Crystal, Symmetry, System, Method, Remark, Result, lab value
ordered Cd0.5Zn0.5Ge2O5, #38, "-2.4% biaxial strain in the (001) plane, other dimensions held", DFT-PBEsol, -, effective mass of electrons 0.24 m_0, -
BaCaRuO4, I4mm, -, DFT-HSE06, -, calculated Eg 0.00 eV, -
In5PAs4, I-4m2, -, PET-MAD-S 1.6 (machine-learned potential), -, min. optical phonon freq. at Γ (imag. as negative) 43.15 cm^-1, -
pyrite-type OsSe2, -, -, DFT-r2SCAN, -, density of states within about 0.4 eV of the Fermi energy 0.062 states/eV per atom, -
bct Sn, I4/mmm, -2.4% uniaxial strain along [100], DFT-r2SCAN, -, density of states within about 0.2 eV of the Fermi energy 0.523 states/eV per atom; average Fermi velocity 15.66 10⁵ m/s; σ_uniaxial (tensile > 0) -0.951 GPa, -
ScNbNi2, #6, "+2.4% uniaxial strain along [100], other dimensions held", DFT-PBE, -, density of states within about 0.2 eV of the Fermi energy 0.787 states/eV per atom; average Fermi velocity 1.965 10⁵ m/s, -
TlGaS2, -, "nanosheet, +2% biaxial strain in its plane", DFT-r2SCAN, without LO-TO splitting, top zone-centre optical mode 305 cm^-1, -
ScY3O6, #164, -, DFT-PBE, -, effective mass of electrons 0.50 m_0, -
L11 CoPt, R-3m, no spin, DFT-PBEsol, -, lattice parameter a 2.659 Å; lattice constant c 12.46 Å; theoretical density 16.59 g/cm³; nearest-neighbor distance averaged over all atoms 2.583 Å, CoPt (P4/mmm): density 15.5 g/cm³
Si3C2Ge, Imm2, -, r²SCAN+rVV10, -, density of states within about 0.2 eV of the Fermi energy 0.122 states/eV per atom, -
HfSi6C7, #160, -, MS2, doubtful: it includes the strain energy of another functional's geometry, heat of formation -0.16 eV atom⁻¹, -
B3PAs2, #44, +0.8% biaxial strain in the (100) plane, GFN1-xTB (tight binding), -, atomic volume 12.9 A^3/atom, -
W2Mo, Fmmm, -, PBEsol+SOC, -, density of states within about 0.2 eV of the Fermi energy 0.511 states/eV per atom; average Fermi velocity 6.966 10⁵ m/s, -
zinc-blende InAs, #216, -, DFT-PBEsol, -, lattice parameter a 6.088 Å; theoretical density 5.587 g/cm³; nearest-neighbor distance averaged over all atoms 2.636 Å; shortest In–neighbor distance in the first coordination shell 2.636 Å; longest In–neighbour distance in the first coordination sphere 2.636 Å, "a = 6.07 Å (zincblende, 298 K), density 5.67 g/cm³ (zincblende, 300 K)"
Ba2TiSnO6, #123, -, B3LYP, -, calculated Eg 4.18 eV, -
EuNi8Ge3, C2/c, -, PBE+U, -, "lattice parameter a 6.477 Å; b 14.11 Å; lattice constant c 7.635 Å; ∠(a, c) of the conventional cell 113.7 degrees", -
BaSr2Nb3O9, P4/mmm, -0.75% biaxial strain in the (001) plane, PET-MAD-S 1.6 (machine-learned potential), -, "E_strain 1.836 meV/atom; average in-plane normal stress (+ tensile, − compressive) -3.011 GPa", -
Li8S3O, Pm-3m, +2.25% biaxial strain in the (001) plane, DFT-PBEsol, -, "E_strain 4.519 meV/atom; average in-plane normal stress (+ tensile, − compressive) 2.409 GPa", -
FeNi2, #139, -, DFT (LDA), -, heat of formation -0.03 eV atom⁻¹, -
LiScAs2O7, #5, -, vdW-DF-C09, -, atomic volume 12.5 A^3/atom, -
3R-LaCuO2, -, +1.5% biaxial strain in the (0001) plane, DFT-PBE, -, atomic volume 18.7 A^3/atom, unstrained LaCuO2 (R-3m): volume 18.10 Å³/atom (diffraction)
Ge2Sb2Te5, #8, +1% biaxial strain in the (001) plane, DFT-HSE06, -, calculated Eg 0.00 eV, "unstrained Ge2Sb2Te5 (hexagonal): optical gap 0.5 eV (indirect, r = 2, approximate, Tauc plot)"
BiTiO3, #160, at 2.5 GPa, DFT-r2SCAN, -, density of states within about 0.2 eV of the Fermi energy 0.568 states/eV per atom, -
Pt3Fe, Pm-3m, on the lattice of Ni3Fe, SevenNet-0 (machine-learned potential), -, VRH shear modulus G 45.51 GPa; isotropic Young's modulus in the Voigt–Reuss–Hill (VRH) scheme 135.2 GPa; single-crystal elastic constant C11 1625 GPa; single-crystal elastic constant C12 1459 GPa; single-crystal elastic constant C44 29.69 GPa; Poisson's ratio (Voigt–Reuss–Hill average) 0.485, -
MgScSe2I, #10, -, DFT-PBEsol, doubtful, orientationally averaged effective hole mass (harmonic average) 0.586 m_0, -
ordered Sn0.5Ge0.5O, #36, -, rev-vdW-DF2, -, atomic volume 16.5 A^3/atom, -
PbPd3Te4, #47, -, MACE-MPA-0 (machine-learned potential), doubtful: it relaxed to a cell whose proportions differ from the given one's by over 8%, heat of formation -0.25 eV atom⁻¹, -
VNbC2, #187, -, DFT-PBEsol, -, density of states within about 0.2 eV of the Fermi energy 0.594 states/eV per atom; average Fermi velocity 4.350 10⁵ m/s, -
CdCl2-type CoCl2, #166, +0.8% uniaxial strain along [11-20], rVV10, -, lattice constant c 17.02 Å; theoretical density 3.443 g/cm³; nearest-neighbor distance averaged over all atoms 2.449 Å; shortest Cl–neighbor distance in the first coordination shell 2.449 Å; longest Cl–neighbour distance in the first coordination sphere 2.461 Å; mean strain normal to the load axis -0.251 %, "unstrained CoCl2 (CdCl2 type, R-3m): a = 3.553, c = 17.41 Å (298 K); unstrained CoCl2 (R-3m): density 3.37 g/cm³ (298 K)"
FeNiCl4, #65, -, DFT-PBEsol, -, atomic volume 18.2 A^3/atom, -
ScVPSb, #186, at 5 GPa, PW91, doubtful, density of states within about 0.2 eV of the Fermi energy 0.306 states/eV per atom, -
Li2AuGe, F-43m, -, PET-MAD-S 1.6 (machine-learned potential), -, atomic volume 14.7 A^3/atom, volume 14.68 Å³/atom (diffraction)